## trigonal MgO8RbS2 (P-3)
r2SCAN results
T_Curie: 62 K
θ_CW: 108 K
energy width of the spin-wave spectrum: 676 meV
spin wave stiffness parameter D_sw: 402 meV Å²
exchange constant A: 0.90 pJ/m

## Ni3Pt2Au (P4/mmm)
r2SCAN results
V_zz at the Pt nucleus: 4.62 ×10²¹ V/m²
asymmetry parameter of the electric field gradient at Pt: 0.00
V_zz at the Au nucleus: 6.63 ×10²¹ V/m²
asymmetry parameter of the electric field gradient at Au: 0.00
Au NQCC (absolute value): 87.7 MHz
max. NQR freq. (Au): 43.8 MHz

## rhombohedral MgSSeZn (R3m), point defect V_Zn
DD-RSH-CAM results
remark: further charges may be stable
ε(3+/2+) − E_v: 0.06 eV

## rhombohedral Al6AuGd2Si4 (R-3m), gold-197 Mössbauer spectra
r2SCAN results
ΔE_Q(Au): 0.82 mm/s
V_zz at the Au nucleus: 7.75 ×10²¹ V/m²
asymmetry parameter of the electric field gradient at Au: 0.00

## triclinic AlCu2InS2Se2 (P1)
GW (G0W0 from r2SCAN) results
calculated smallest valence-to-conduction band separation at the same k-point: 1.74 eV
calculated E_g (with SOC): 1.73 eV
calculated lowest direct energy gap with spin–orbit effects: 1.73 eV

## cubic BeCd3S4 (P-43m), point defect Gd_Cd, optimal growth conditions for forming the defect
r2SCAN with HSE06 band edges results
midgap formation energy: 0.64 eV

## C15 TaV2
r2SCAN0 results
heat of formation: -0.21 eV/atom

## tetragonal BaCaRhSr2 (P4/mmm)
r2SCAN results
V_zz at the Rh nucleus: 0.03 ×10²¹ V/m²

## orthorhombic BaCuLaSe3 (Cmcm)
r2SCAN+SOC results
carrier concentration n = p in the undoped material at 600 K: 1.1e+14 cm^-3

## Zr6IrIn (R-3)
r2SCAN results
Ir NQCC (absolute value): 104 MHz
max. NQR freq. (Ir): 52.0 MHz
V_zz at the In nucleus: 0.10 ×10²¹ V/m²
In NQCC (absolute value): 1.82 MHz
max. NQR freq. (In): 0.303 MHz

## antimony(0001)/lithium metasilicate (100) interface
r2SCAN+rVV10 results
equilibrium interface separation d_eq: 2.94 angstrom

## triclinic C17H11Cl2CuHgN5 (P-1)
r2SCAN+rVV10 results
V_zz at the Hg nucleus: -87.9 ×10²¹ V/m²
asymmetry parameter of the electric field gradient at Hg: 0.09

## orthorhombic AuTe2Zr (Amm2), gold-197 Mössbauer spectra
r2SCAN+rVV10 results
ΔE_Q(Au): -0.76 mm/s
V_zz at the Au nucleus: -7.14 ×10²¹ V/m²
asymmetry parameter of the electric field gradient at Au: 0.03

## trigonal AgO6RuTa (P312)
HSE06 results
calculated VBM–CBM gap: 0.28 eV

## orthorhombic AuBa2Sb3 (Fmmm), gold-197 Mössbauer spectra
r2SCAN+rVV10 results
ΔE_Q(Au): 2.93 mm/s
V_zz at the Au nucleus: 25.9 ×10²¹ V/m²
asymmetry parameter of the electric field gradient at Au: 0.63

## tetragonal C2CaCrMn (I-4m2)
r2SCAN results
AFM ordering temperature (T_N): 507 K

## monoclinic MnSe4V2 (C2/m)
r2SCAN+SOC results
magnetocrystalline anisotropy energy per unit volume: 0.096 MJ/m³
MCA energy: 0.028 meV per magnetic atom

## orthorhombic AlCo2Sc2 (Cmmm)
r2SCAN results
spin wave stiffness parameter D_sw: 885 meV Å²
exchange constant A: 7.2 pJ/m

## orthorhombic Ag3Sn, neutral point defect V_Sn, in the tin-rich limit
r2SCAN results
remark: ends as Ag on Sn's site, 4.2 Å from a vacancy of Ag
defect formation enthalpy ΔH_f: 0.46 eV

## chalcopyrite CuAlS2 (I-42d)
r2SCAN results
polaron-renormalised hole mass: 1.6 m0

## glassy Co73Zr7B20
r2SCAN results
remark: a learned potential made the glass; the density missed its lab check
mean coordination by solid-angle shells: 12.075
mean bond length by solid-angle shells: 2.452 Å

## trigonal CsCuH6Ni (P312)
r2SCAN shifted to the HSE06 gap results
optical absorption coefficient for vertical transitions at a wavelength of 589 nm: 6.0 per μm

## cubic Ag2O4W, with r2SCAN cell and atomic positions
G0W0 and the Bethe-Salpeter equation, for the lowest exciton, which may be dark or indirect results
calculated E_g (optical): 3.38 eV
experimental value: band gap = 3.21 eV (powder, diffuse reflectance)

## orthorhombic Ga2GeO4 (Ama2)
r2SCAN results
per-axis rms displacement of Ga atoms from equilibrium at 298 K: 0.087 angstrom
per-axis rms displacement of Ge atoms from equilibrium at 298 K: 0.091 angstrom
per-axis rms displacement of O atoms from equilibrium at 298 K: 0.110 angstrom